rutile-type nickel fluoride / PBE+U / largest spin moment on one atom 1.768 μB; vs experiment: ordered moment = 2 μB (rutile, for Ni)
Ag$_{2}$HgSn [F-43m] / PET-OMAD-S (machine-learned potential) / formation energy 0.1 eV/atom
Mg$_{3}$SSe$_{2}$ [P3m1] / DFT-PBE / bulk modulus 48 GPa
In$_{4}$AlP$_{2}$Sb$_{3}$ [R3m] / DFT-PBEsol (remark: doubtful) / density of states within about 0.2 eV of the Fermi level 0.038 states/eV per atom
TaTiS$_{3}$Te [P3m1], on the lattice of TaMoS3Te / DFT-r2SCAN / density of states within about 0.2 eV of the Fermi level 0.642 states/eV per atom
Pt$_{6}$CuAl [P4/mmm] / DFT-PBEsol / formation energy -0.4 eV/atom
CaTiSiO5 [C2/c], +1.5% biaxial strain in the (100) plane / DFT-PBEsol / energy relative to the unstrained cell 4.978 meV/atom / mean in-plane stress, positive in tension 4.826 GPa
rhombohedral bismuth ferrite [R3c], at 20 GPa / LDA+U / mean electron effective mass 0.86 m_e
chromium(III) telluride [R-3] / PET-OMat-S (machine-learned potential) / bulk modulus 34 GPa
SrAl$_{2}$HfO$_{6}$ [Imm2] / DFT-r2SCAN / mean electron effective mass 1.21 m_e
HoFe₁₀Si₂ [Immm, orthorhombic] / DFT-PBE / volume 13 Å³/atom
monoclinic BaBiO3 [C2/m] / DFT-PBEsol / volume 17 Å³/atom; vs experiment: volume = 16.51 Å³/atom (diffraction)
KAlNCl [R3m] / vdW-DF-cx / formation energy -0.3 eV/atom
lead(II) oxide, 2D sheet, +1% uniaxial strain along a shortest lattice vector / DFT-PBEsol / ionization energy 4.9 eV
TbCoAgB$_{2}$ [I-4m2] / PET-OMat-S (machine-learned potential) / volume 13 Å³/atom
niobium tetratelluride [P4/mcc] / DFT-PBE / volume 30 Å³/atom; vs experiment: volume = 28.88 Å³/atom (diffraction)
cesium fluoride [P6$_{3}$/mmc] / DFT-PBEsol / volume 32 Å³/atom; vs experiment: CsF (Fm-3m): volume = 27.11 Å³/atom (diffraction)
PtPd$_{2}$Cd [C2/m], +1.5% biaxial strain in the (100) plane / PET-MAD-S 1.6 (machine-learned potential) / mean in-plane stress, positive in tension 2.947 GPa
Pb2SnTiO6 [Pmm2] / DFT-PBE / longest distance from Sn to its first shell of neighbours 2.077 Å
TeMoO$_{6}$ [P4/mmm], at 7.5 GPa / DFT-r2SCAN / computed smallest direct gap 1.310 eV
Ir$_{2}$PtPdSi$_{4}$ [Pm] / DFT-r2SCAN (remark: doubtful: it includes the strain energy of another functional's geometry) / formation energy -0.7 eV/atom
Ga$_{2}$AlAs$_{3}$ [I-4m2] / GFN1-xTB (tight binding) / volume 23 Å³/atom
RbNaH$_{2}$O$_{2}$ [Pm] / SevenNet-0 (machine-learned potential) (remark: without LO-TO splitting) / highest zone-center phonon frequency 3774 cm-1
Na3BiO4 [I-42m] / DFT-PBE (remark: doubtful) / hole mass (harmonic mean over directions) 6.101 m_e
Na2MnCl4 [Pbam], +3% uniaxial strain along [001], other dimensions held / DFT-PBE (remark: doubtful) / mean electron effective mass 3.07 m_e
W$_{3}$MoO$_{12}$ [Pmm2] / PET-OMat-S (machine-learned potential) / lowest optical phonon at the zone centre (negative if imaginary) -82.88 cm⁻¹
IrRh [Pmmm], -1% uniaxial strain along [001] / DFT-r2SCAN / lattice constant a 2.710 Å / lattice constant b 3.845 Å / lattice constant c 8.034 Å / density 17.56 g/cm³ / mean distance to the nearest neighbour 2.670 Å / shortest distance from Rh to its first shell of neighbours 2.668 Å
Co$_{2}$Ni$_{5}$ [Immm] / MEAM (force field) / bulk modulus 197 GPa
KAgO [F-43m] / DFT-HSE06 / computed band gap 0.9 eV
NbTaC$_{2}$ [P4/mmm] / DFT-PBEsol / lowest optical phonon at the zone centre (negative if imaginary) 181.6 cm⁻¹
tellurium [Pm-3m], +0.75% biaxial strain in the (110) plane / MACE-MPA-0 (machine-learned potential) / energy relative to the unstrained cell 0.512 meV/atom / mean in-plane stress, positive in tension 0.336 GPa
ZrSi$_{5}$N$_{8}$ [Pm] / DFT-PBE (remark: doubtful: it includes the strain energy of another functional's geometry) / formation energy -1.1 eV/atom